Simulation summary

1. ScVAs₃I₃ [#6], -1.2% (001) biaxial strain: PBE+D3(BJ) net magnetic moment 0.3 μB per atom
2. copper pyroarsenate [#12]: PBE+U net magnetic moment 0.2 μB per atom
3. AgNiHf2F11 [C2/m]: PBE+U net magnetic moment 0.1 μB per atom
4. TiCrO₂Br₂ [#25], constrained to the TiCrO₂Cl₂ lattice: DFT-LDA net magnetic moment 0.7 μB per atom
5. NiAs-type chromium antimonide, +2% axial strain in the [112̄0] direction: PBE+rVV10L net magnetic moment 1.4 μB per atom
6. WVS₂Se₂ [#156], -1% (0001) biaxial strain: PBE+rVV10L net magnetic moment 0.1 μB per atom
7. CuMnO2 [P-1], at 4.5 GPa: DFT (PBEsol) net magnetic moment 0.0 μB per atom
8. GdScSi₄ [#119]: r2SCAN meta-GGA net magnetic moment 1.2 μB per atom
9. MoPdSi [#216]: DFT (PBE) net magnetic moment 0.6 μB per atom
10. TiFe₃Co₂ [#65], under biaxial strain of -3% in the (010) plane, other dimensions fixed: DFT (PBE) (remark: doubtful) net magnetic moment 1.5 μB per atom
11. L10 FePd [P4/mmm]: DFT (PBEsol) net magnetic moment 1.6 μB per atom [experiment: Fe0.5Pd0.5 (alloy, Fm-3m): saturation moment per atom = 1.586 μB]
12. SrGdCuO₄ [#107]: HSEsol net magnetic moment 1.0 μB per atom